Calculated properties

| Formula | Symmetry | expt. | Theory | Result |
|---|---|---|---|---|
| 2-MnP4 | - | - | r2SCAN+rVV10 | G 126.6 GPa; E 296 GPa |
| tetragonal Mn2MgO4 | - | Mn2MgO4 (phase not stated): saturation moment per atom 0.029 μB (4.2 K, approximate) | r2SCAN meta-GGA | net magnetic moment μ 0.0 μB/atom |
| orthorhombic Mn2O4H | #31 | - | r2SCAN+U | average volume per atom 9 Å3/atom |
| AgCrSe2 | R3m | AgCrSe2 (R3m): smallest direct gap 0.84 eV (film, 100 nm, optical absorption edge) | r2SCAN meta-GGA | theoretical minimum vertical gap between the valence and conduction bands 1.32 eV |
| cubic CoN | #216 | - | r2SCAN meta-GGA | max. atomic moment 1.12 Bohr magnetons; magnetization 0.00 T; absolute spin polarisation at the Fermi level 0.0 % |
| orthorhombic FeK2As2 | #72 | - | r2SCAN meta-GGA | E_compound − E_competing phases 39 meV atom⁻¹; density of states at the Fermi energy 0.46 per eV per atom |
| hexagonal Fe2Mn2GeP | #174 | - | r2SCAN meta-GGA | D_calc 7.37 g/cc; cohesive energy per atom 4.18 eV per atom; density of states at the Fermi energy 0.336 per eV per atom |
| monoclinic ThPO4Cl | #14 | - | r2SCAN+rVV10 | average volume per atom 15 Å3/atom |
| FeNiB2 | I41md | - | r2SCAN meta-GGA | net magnetic moment μ 0.0 μB/atom |
| tetragonal Mn2KN2 | #139 | - | r2SCAN meta-GGA | max. atomic moment 3.04 Bohr magnetons; magnetization 0.00 T; absolute spin polarisation at the Fermi level 0.0 % |
| trigonal BiTlCs2Br6 | #164 | - | r2SCAN+rVV10 | net magnetic moment μ 0.0 μB/atom |
| NiTiO2F2 | I41md | - | r2SCAN+U | D_calc 4.51 g/cc |